[r²SCAN] Zn5Pd5Sr2 (Pmmm, orthorhombic): stiffness matrix element C44 = 35.2 GPa, stiffness matrix element C55 = 40.8 GPa, stiffness matrix element C66 = 41.3 GPa
[r²SCAN] AlCa (Cmcm, orthorhombic): formation enthalpy = -0.26 eV/atom
[r²SCAN] AlCoMgLa2 (P4/mmm, tetragonal): partial DOS of La 5d states at E_F per eV and La atom = 1.05, partial DOS of La 4f states at E_F per eV and La atom = 0.099, partial DOS of Co 3d states at E_F per eV and Co atom = 0.52, partial DOS of Al 3p states at E_F per eV and Al atom = 0.74
[r²SCAN] PtRh3LaB (P6/mmm, hexagonal): formation enthalpy = -0.71 eV/atom
[r2SCAN+rVV10] C12H28N2O4Pd (P-1): electron effective mass m* = 22.00 m_0
[r²SCAN] C14 Laves phase Mg2Eu: interband part of Im ε(ω) at a photon energy of 0.5 eV = 105, interband part of Im ε(ω) at a photon energy of 0.75 eV = 63, interband part of Im ε(ω) at a photon energy of 1 eV = 43, interband part of Im ε(ω) at a photon energy of 1.25 eV = 29, interband part of Im ε(ω) at a photon energy of 1.5 eV = 18, interband part of Im ε(ω) at a photon energy of 2 eV = 8.9
[r2SCAN+rVV10] LaLiTe (P-6m2, hexagonal): La 5d orbital occupancy per atom = 2.5, DOS-weighted average of E − E_F over occupied La 5d states = -2.39 eV, La 4f orbital occupancy per atom = 0.1, DOS-weighted average of E − E_F over occupied La 4f states = -2.63 eV, Te 5s orbital occupancy per atom = 1.6, DOS-weighted average of E − E_F over occupied Te 5s states = -12.88 eV
[r2SCAN+U] MoNdBa2O6 (C2/m, monoclinic): Ba 5p orbital occupancy per atom = 5.9, occupied Ba 5p band center relative to the valence band maximum = -12.40 eV, Nd 5d orbital occupancy per atom = 1.3, occupied Nd 5d band center relative to the valence band maximum = -3.77 eV, Mo 4d orbital occupancy per atom = 3.4, occupied Mo 4d band center relative to the valence band maximum = -4.75 eV
[r²SCAN] InPr2Ge2 (P4/mbm, tetragonal): volume per atom = 25.4 Å³ per atom; vs experiment: volume 24.66 Å³/atom (diffraction)
[HSE] C32H26O2 (P-1, triclinic): calculated energy band gap = 2.21 eV
[r²SCAN] InLaO3 (P6_3cm, hexagonal): In 5p orbital occupancy per atom = 0.7, occupied In 5p band center relative to the valence band maximum = -2.31 eV, O 2p orbital occupancy per atom = 4.9, occupied O 2p band center relative to the valence band maximum = -1.30 eV
[r2SCAN+U] Ag2Co3P4O14 (P-1, triclinic): minimum P–O interatomic distance = 1.50 Å, minimum Co–O interatomic distance = 2.01 Å, minimum Ag–O interatomic distance = 2.39 Å
[r2SCAN+rVV10 shifted to the HSE06 gap] KGe2Se4 (Cm): calculated E_onset − E_g = 0.31 eV, energy at which direct absorption first reaches 10 per micrometre = 3.03 eV, optical absorption coefficient for vertical transitions at a wavelength of 589 nm = 0.00 per μm, ideal solar cell efficiency for a 0.5 μm thick absorber with direct absorption only = 10.0 %
[r²SCAN] AlZn2PdRh2Zr3 (Amm2, orthorhombic): mean Bader effective charge Q_B of Zr = 1.60 e, mean Bader effective charge Q_B of Rh = -1.98 e, mean Bader effective charge Q_B of Pd = -1.73 e, mean Bader effective charge Q_B of Zn = -0.19 e, mean Bader effective charge Q_B of Al = 1.28 e
[HSE] KGaSe2 (C2/c): calculated energy band gap = 2.96 eV
[r2SCAN+U] MgV3O13P3 (P2_1/m, monoclinic): hull distance = 60 meV atom⁻¹, theoretical density = 3.41 g/cc
[r2SCAN+rVV10] C5H5ClNO4Re (P2_1/c, monoclinic): minimum N–H interatomic distance = 1.05 Å, minimum H–C interatomic distance = 1.08 Å, minimum N–C interatomic distance = 1.34 Å, minimum H–O interatomic distance = 1.66 Å, minimum C–Cl interatomic distance = 1.70 Å, minimum Re–O interatomic distance = 1.72 Å
[r²SCAN] Rh5Hf2Ge (Pbam, orthorhombic): CIE L* = 78, a* value = 0.00, b* = 1, C*_ab = 1
[r2SCAN+U] Fe6Sr4O13 (Iba2, orthorhombic): stiffness matrix element C11 = 238 GPa, stiffness matrix element C12 = 110 GPa, stiffness matrix element C13 = 70.4 GPa, stiffness matrix element C22 = 142 GPa, stiffness matrix element C23 = 87.3 GPa, stiffness matrix element C33 = 246 GPa
[r²SCAN] Zn2Au3Zr (P-3m1, trigonal): partial DOS of Zr 4d states at E_F per eV and Zr atom = 1.13, partial DOS of Au 5d states at E_F per eV and Au atom = 0.089, partial DOS of Zn 3d states at E_F per eV and Zn atom = 0.007
[r²SCAN] Ag2Al2SnS6 (C2/m): EFG V_zz (Ag) = -20.9 ×10²¹ V/m², Ag-site field-gradient asymmetry parameter = 0.01, EFG V_zz (Al) = 0.84 ×10²¹ V/m², Al-site field-gradient asymmetry parameter = 0.20, Al quadrupolar coupling constant C_Q (absolute value) = 2.97 MHz, frequency of the uppermost Al NQR line = 0.883 MHz
[r²SCAN] Pd8Ge2As (C2/m, monoclinic): stiffness matrix element C44 = 53.1 GPa, stiffness matrix element C55 = 27.1 GPa, stiffness matrix element C66 = 35.6 GPa, stiffness matrix element C15 = -21.1 GPa, stiffness matrix element C25 = 12.2 GPa, stiffness matrix element C35 = 5.9 GPa
[r²SCAN] MgCuP2O7 (P2_1/c, monoclinic): total magnetic moment per atom = 0.00 μB per atom
[r²SCAN] Ca2Pt4AlSn3 (P-4m2): Sn 5p orbital occupancy per atom = 3.0, DOS-weighted average of E − E_F over occupied Sn 5p states = -3.55 eV